Experimentally, undoped PtYSb (F-43m) has a band gap of 0.16 eV (high-temperature resistivity). According to HSE06, the neutral V_Pt defect in half-Heusler PtYSb (simulation box of 48 atoms) has a calculated max. energy gap near EF of 0.525 eV and a calculated energy of the lowest unoccupied state relative to the highest occupied state of 0.525 eV.
According to HSE06@PBE, a (110) slab of zinc blende Si₀.₅Ge₀.₅ (film thickness: 11.8 Å, termination: H) has a calculated direct band gap of 1.576 eV.
According to rev-vdW-DF2, a 2D slab of PtSnSe₄ in C2/m, monoclinic (2-layer-thick film) has an electron affinity (EA) of 5.04 eV.
As measured, NbC (Fm-3m) has a work function of 4.02 eV (298 K). According to r2SCAN, a (101̄0) slab of NbC in P6₃/mmc, hexagonal (thickness t = 8.1 Å) has a workfunction of 3.56 eV.
According to PBEsol, ordered HfTa₀.₅Nb₀.₅N₂ in Pmm2, orthorhombic has a D(E) averaged from about 0.4 eV below to about 0.4 eV above EF of 0.314 states/eV per atom.
At the PBEsol+D3 level, a 2D slab of β-GaTe (1 layer thick) shows an E_f of -0.24 eV/atom.
At the PBE level, the (010) surface of Pd5PtGe3 in Amm2 (17.3 Å film) (remark: doubtful: it includes the strain energy of another functional's geometry) shows a surface energy γ of 1.31 J m-2.
According to r2SCAN+rVV10, a (110) slab of ordered Hf₀.₅Ti₀.₅N in P4/mmm, tetragonal (thickness t = 8.8 Å) has a workfunction of 2.23 eV.